First-principles data

YSi2TaO8 (#119), +1% uniaxial strain parallel to [100]
functional: HSE06@PBE
calculated min. direct gap: 5.484 eV

SiC (P-6m2)
functional: GFN1-xTB (tight binding)
CBM effective mass: 0.84 m_0
expt.: SiC (α, wurtzite, P63mc): electron mass = 0.6 m_e

Hg5S2Se2Te (I-4m2)
functional: Stillinger-Weber (force field)
incompressibility: 54 GPa

paratellurite (TeO2)
functional: GGA-PBEsol
lowest optical phonon frequency at Γ (imaginary shown as negative): 63.84 cm-1
orientationally averaged electronic relative permittivity εr,∞: 6.148
direction-averaged n(0): 2.479
ne − no: 0.175
expt.: electronic permittivity = 5.38 (alpha, tetragonal paratellurite, single crystal, along c, 300 K, FT-IR reflectance), refractive index = 2.27 (at 633 nm), size of the birefringence = 0.16 (paratellurite, single crystal, at 589 nm)